formula; space group; method; remark; result; experiment
tetragonal BeTa₄B; P4/nbm, no. 125; r²SCAN; -; volume 14.1 Å³/atom; -
monoclinic V₈Mn₃K₂O₁₇; C2, no. 5; r²SCAN+U; the magnetic order is undecided; net moment 0.43 μB/atom; -
orthorhombic ZIS; Cmc2₁, no. 36; GGA-PBE; -; volume 21.9 Å³/atom; ZnIn2S4 (R3m): volume 22.65 Å³/atom (diffraction)
Cs8Co2S6Br3; P1; r²SCAN+rVV10; the magnetic order is undecided; net moment 0.00 μB/atom; -
orthorhombic AuAgS; Cmcm, no. 63; HSE06+D3; -; net moment 0.00 μB/atom; -
orthorhombic GdBC; Cmmm, no. 65; r²SCAN; -; theoretical band gap 0.00 eV; -
Rb2PbZnF6; Fm-3m; HSE; -; net moment 0.00 μB/atom; -
orthorhombic VMnLi₂O₄; Imma, no. 74; r²SCAN+rVV10; -; "density 4.33 g/cm³; cohesive energy 5.27 eV/atom"; -
monoclinic indium(III) chloride; C2/m, no. 12; GGA-PBE; -; "density 2.85 g/cm³; energy above competing phases -269 meV/atom; cohesive energy 2.81 eV/atom"; density 3.45 g/cm³, cohesive energy 2.92 eV per atom (heats of formation)
cubic ZnPbCs₂F₆; Fm3̄m, no. 225; PBE0; -; "theoretical least direct gap 7.23 eV; density 5.85 g/cm³; energy above competing phases 5 meV/atom"; -
MgSe; P42/mnm; r²SCANh; -; theoretical band gap 3.84 eV; MgSe (zinc blende, F-43m): band gap 4.05 eV (300 K)
AuCrTe2; R-3m; r²SCAN; -; energy of formation -0.27 eV/atom; -
monoclinic FeNi₂Se₄; C2/m, no. 12; r²SCAN+rVV10; -; volume 17.5 Å³/atom; -
orthorhombic NiLu₂BaO₅; Immm, no. 71; r²SCAN; -; "largest atomic moment 1.53 μB; magnetisation 0.00 T; lead of parallel spins over the best other order -91 meV per magnetic atom"; -
orthorhombic BeWB; Pnma, no. 62; GGA-PBE; -; volume 9.6 Å³/atom; -
Na2CuBi; Cmcm; r²SCAN; -; energy of formation -0.27 eV/atom; -
rhombohedral Co₇Hf₃B₂; R3̄m, no. 166; GGA-PBE; -; volume 11.9 Å³/atom; -
orthorhombic Fe₂RbF₆; Imm2, no. 44; r²SCAN+U; -; energy of formation -2.71 eV/atom; -
orthorhombic YAsTe; Pnma, no. 62; r²SCAN+rVV10; -; energy of formation -1.39 eV/atom; -
monoclinic SnCaSr₂S₄; P2/m, no. 10; r²SCAN; -; theoretical band gap 2.07 eV; -
monoclinic CrNaH₄; P2₁/c, no. 14; r²SCAN; -; net moment 0.00 μB/atom; -
rhombohedral YLiSe₂; R3̄m, no. 166; HSEsol; -; net moment 0.00 μB/atom; -
orthorhombic AlY₃O₆; Cmc2₁, no. 36; GGA-PBE; -; net moment 0.00 μB/atom; -
Ni2ZrTe2; I-42d; GGA-PBE; -; energy of formation -0.58 eV/atom; -